Relaxed structures from a DFT study of interstitial Ar in ZnTe (F-43m)

They can include metastable forms and reference structures, such as a clean host or a free molecule. Learned potentials proposed many of the starting structures, and made any amorphous part.

A periodic cell (ArTe27Zn27), relaxed in r2SCAN+rVV10:
55
Lattice="9.1221 0 -9.1221 0 9.1221 -9.1221 9.1221 9.1221 0" pbc="T T T"
Te 13.686 13.673 -16.846
Te 10.641 10.636 -16.726
Te 16.725 16.718 -16.727
Te 10.643 7.597 -13.68
Te 13.683 10.519 -13.681
Te 7.601 10.637 -13.681
Te 10.52 13.675 -13.682
Ar 13.684 13.686 -13.683
Te 16.844 13.674 -13.689
Te 13.681 16.846 -13.686
Zn 12.163 6.086 -12.161
Zn 9.122 9.123 -12.186
Zn 6.147 6.162 -12.096
Zn 12.087 12.1 -12.081
Te 10.642 4.557 -10.644
Te 7.639 7.628 -10.607
Te 13.68 7.598 -10.644
Te 4.563 10.637 -10.643
Te 10.605 10.595 -10.608
Te 16.726 10.636 -10.641
Te 7.602 13.675 -10.642
Te 10.64 16.72 -10.642
Te 13.679 13.676 -10.519
Zn 9.123 0.003 -9.121
Zn 6.1 3.026 -9.093
Zn 3.022 6.102 -9.091
Zn 9.122 6.055 -9.123
Zn 6.061 9.123 -9.124
Zn 12.186 9.124 -9.121
Zn 9.122 12.181 -9.121
Te 7.601 4.558 -7.603
Te 4.564 7.597 -7.603
Te 10.605 7.626 -7.643
Te 7.637 10.595 -7.639
Te 13.681 10.637 -7.603
Te 10.64 13.675 -7.604
Zn 12.097 6.16 -6.151
Zn 6.159 12.093 -6.155
Zn 6.103 0.034 -6.101
Zn 3.041 3.045 -6.082
Zn 9.095 3.025 -6.098
Zn 0.031 6.1 -6.098
Zn 6.084 6.087 -6.082
Zn 3.027 9.099 -6.096
Zn 9.127 9.121 -6.061
Te 4.561 4.556 -4.562
Te 7.603 7.597 -4.565
Te 10.641 10.637 -4.565
Zn 3.023 0.034 -3.022
Zn 0.029 3.027 -3.025
Zn 6.083 3.045 -3.039
Zn 9.093 6.1 -3.023
Zn 6.1 9.098 -3.024
Zn 3.025 3.026 -0.028
Zn 6.098 6.1 -0.03

A periodic cell (ArTe64Zn64), relaxed in r2SCAN+rVV10:
129
Lattice="-12.1628 0 12.1628 0 12.1628 12.1628 -12.1628 12.1628 0" pbc="T T T"
Zn -3.043 3.044 0
Zn -6.066 6.064 0.039
Zn -9.138 9.137 0.037
Zn -3.043 0.001 3.043
Zn -6.079 3.042 3.042
Zn -0.001 3.044 3.043
Zn -9.123 6.085 3.042
Zn -3.041 6.08 3.041
Zn -12.162 9.127 3.039
Zn -6.084 9.124 3.041
Zn -9.125 12.162 3.039
Te -4.561 4.561 4.562
Te -7.602 7.602 4.562
Te -10.643 10.643 4.561
Te -13.684 13.683 4.561
Zn -6.063 0.042 6.062
Zn -9.123 3.044 6.083
Zn -3.042 3.041 6.079
Zn -12.162 6.084 6.081
Zn -6.081 6.085 6.081
Zn -0.04 6.064 6.065
Zn -15.163 9.137 6.064
Zn -9.124 9.125 6.08
Zn -3.042 9.124 6.083
Zn -12.165 12.166 6.078
Zn -6.082 12.165 6.081
Zn -9.136 15.164 6.066
Te -7.602 4.562 7.603
Te -10.643 7.602 7.602
Te -4.561 7.602 7.603
Te -13.673 10.649 7.602
Te -7.602 10.643 7.602
Te -16.717 13.693 7.603
Te -10.652 13.671 7.602
Te -13.696 16.714 7.603
Zn -9.138 0.038 9.138
Zn -12.161 3.039 9.125
Zn -6.084 3.044 9.122
Zn -15.163 6.063 9.136
Zn -9.124 6.082 9.123
Zn -3.042 6.085 9.123
Zn -12.165 9.124 9.122
Zn -6.08 9.125 9.123
Zn -0.037 9.136 9.137
Zn -15.186 12.183 9.108
Zn -9.123 12.166 9.123
Zn -3.039 12.162 9.125
Zn -12.181 15.187 9.108
Zn -6.065 15.163 9.137
Zn -18.161 9.216 9.2
Zn -9.208 18.163 9.211
Te -10.643 4.56 10.644
Te -7.601 7.601 10.643
Te -10.641 10.64 10.642
Te -4.56 10.642 10.644
Te -19.764 13.691 10.649
Te -13.684 13.683 10.649
Te -16.725 16.725 10.641
Te -13.673 7.601 10.65
Te -16.667 10.698 10.699
Te -7.601 13.67 10.653
Te -10.698 16.666 10.699
Te -13.693 19.763 10.652
Zn -12.162 0.001 12.161
Zn -9.126 3.039 12.16
Zn -12.165 6.08 12.164
Zn -6.082 6.084 12.161
Zn -15.186 9.109 12.181
Zn -9.123 9.124 12.164
Zn -3.039 9.127 12.162
Zn -18.257 12.181 12.18
Zn -12.16 12.162 12.16
Zn -6.077 12.165 12.166
Zn -15.208 15.208 12.162
Zn -9.108 15.187 12.181
Zn -12.181 18.257 12.18
Te -13.683 4.561 13.684
Te -16.717 7.601 13.695
Te -10.65 7.601 13.673
Te -19.764 10.648 13.692
Te -13.683 10.648 13.684
Te -7.602 10.649 13.674
Te -22.806 13.683 13.684
Te -16.719 13.683 13.684
Te -10.648 13.683 13.685
Te -4.56 13.684 13.685
Te -19.764 16.712 13.669
Te -13.684 16.718 13.684
Te -7.602 16.715 13.696
Te -16.714 19.763 13.671
Te -10.65 19.763 13.694
Te -13.683 22.806 13.684
Zn -9.137 6.063 15.162
Zn -12.182 9.109 15.185
Zn -6.064 9.137 15.162
Zn -15.208 12.163 15.207
Zn -9.108 12.182 15.186
Zn -18.259 15.189 15.187
Zn -12.162 15.209 15.207
Zn -15.187 18.26 15.187
Te -19.763 19.761 16.604
Te -13.694 7.601 16.718
Te -16.725 10.64 16.726
Te -10.699 10.697 16.668
Te -19.764 13.67 16.714
Te -13.683 13.683 16.72
Te -7.603 13.693 16.718
Te -22.803 16.722 16.725
Te -16.668 16.667 16.669
Te -10.641 16.725 16.726
Te -13.671 19.764 16.715
Te -16.723 22.802 16.724
Zn -9.203 9.213 18.159
Zn -18.156 18.165 18.157
Zn -12.181 12.182 18.256
Zn -15.187 15.189 18.26
Te -13.691 10.648 19.765
Te -16.713 13.669 19.766
Te -10.649 13.691 19.764
Te -19.762 16.606 19.766
Te -13.669 16.713 19.765
Te -22.922 19.761 19.765
Ar -19.765 19.766 19.764
Te -16.605 19.762 19.765
Te -19.763 22.925 19.762
Te -13.684 13.683 22.807
Te -16.724 16.721 22.804
Te -22.805 22.803 22.805
Te -19.762 19.764 22.922

A periodic cell (ArTe27Zn27), relaxed in HSE06:
55
Lattice="9.1221 0 -9.1221 0 9.1221 -9.1221 9.1221 9.1221 0" pbc="T T T"
Te 13.686 13.676 -16.827
Te 10.642 10.635 -16.724
Te 16.724 16.717 -16.725
Te 10.644 7.594 -13.684
Te 13.683 10.541 -13.682
Te 7.598 10.64 -13.683
Te 10.541 13.677 -13.681
Ar 13.684 13.688 -13.682
Te 16.826 13.677 -13.687
Te 13.682 16.829 -13.686
Zn 12.164 6.085 -12.162
Zn 9.123 9.123 -12.191
Zn 6.152 6.167 -12.091
Zn 12.083 12.096 -12.077
Te 10.646 4.553 -10.648
Te 7.645 7.636 -10.6
Te 13.683 7.594 -10.645
Te 4.562 10.64 -10.647
Te 10.6 10.591 -10.602
Te 16.723 10.635 -10.644
Te 7.601 13.675 -10.644
Te 10.641 16.717 -10.643
Te 13.68 13.677 -10.538
Zn 6.093 3.029 -9.1
Zn 9.123 6.049 -9.123
Zn 3.028 6.094 -9.096
Zn 6.055 9.123 -9.123
Zn 12.191 9.123 -9.122
Zn 9.123 12.185 -9.121
Te 7.598 4.554 -7.599
Te 4.561 7.594 -7.6
Te 10.598 7.635 -7.648
Te 7.642 10.591 -7.644
Te 13.681 10.64 -7.6
Te 10.643 13.675 -7.601
Zn 12.093 6.167 -6.154
Zn 6.165 12.093 -6.16
Zn 6.096 0.029 -6.096
Zn 3.043 3.046 -6.08
Zn 9.102 3.03 -6.091
Zn 0.026 6.093 -6.094
Zn 6.082 6.085 -6.081
Zn 3.033 9.104 -6.09
Zn 9.124 9.122 -6.056
Te 4.561 4.558 -4.562
Te 7.6 7.594 -4.562
Te 10.645 10.64 -4.565
Zn 3.027 0.029 -3.027
Zn 0.023 3.03 -3.031
Zn 6.081 3.046 -3.041
Zn 9.098 6.093 -3.028
Zn 6.093 9.102 -3.031
Zn 0.001 0.001 0.001
Zn 3.031 3.029 -0.021
Zn 6.095 6.093 -0.025

A periodic cell (ArTe27Zn27), relaxed in DD-RSH-CAM:
55
Lattice="9.1221 0 -9.1221 0 9.1221 -9.1221 9.1221 9.1221 0" pbc="T T T"
Te 13.686 13.677 -16.826
Te 10.642 10.636 -16.724
Te 16.724 16.718 -16.726
Te 10.645 7.594 -13.683
Te 13.683 10.543 -13.682
Te 7.598 10.641 -13.682
Te 10.542 13.678 -13.681
Ar 13.684 13.688 -13.682
Te 16.824 13.678 -13.687
Te 13.682 16.828 -13.686
Zn 9.122 9.122 -12.191
Zn 6.148 6.162 -12.095
Zn 12.088 12.099 -12.082
Te 10.646 4.555 -10.648
Te 7.644 7.636 -10.601
Te 13.683 7.595 -10.645
Te 4.563 10.641 -10.647
Te 10.601 10.592 -10.603
Te 16.724 10.636 -10.643
Te 7.601 13.675 -10.644
Te 10.641 16.718 -10.643
Te 13.68 13.678 -10.54
Zn 6.094 3.028 -9.1
Zn 9.122 6.048 -9.123
Zn 3.026 6.095 -9.096
Zn 6.054 9.122 -9.123
Zn 12.191 9.122 -9.122
Zn 9.122 12.184 -9.121
Te 7.598 4.555 -7.598
Te 4.562 7.595 -7.6
Te 10.599 7.635 -7.647
Te 7.641 10.592 -7.643
Te 13.68 10.641 -7.6
Te 10.643 13.674 -7.601
Zn 12.097 6.161 -6.151
Zn 6.159 12.096 -6.156
Zn 6.097 0.028 -6.097
Zn 3.043 3.046 -6.08
Zn 9.102 3.029 -6.092
Zn 0.026 6.094 -6.095
Zn 6.082 6.084 -6.081
Zn 3.031 9.103 -6.091
Zn 9.125 9.121 -6.055
Te 4.561 4.559 -4.562
Te 7.6 7.595 -4.563
Te 10.645 10.641 -4.565
Zn 3.026 0.028 -3.026
Zn 0.023 3.028 -3.03
Zn 6.081 3.046 -3.042
Zn 3.042 6.084 -3.041
Zn 9.098 6.094 -3.027
Zn 6.094 9.101 -3.03
Zn 0.001 0.001 0
Zn 3.03 3.028 -0.022
Zn 6.096 6.093 -0.025
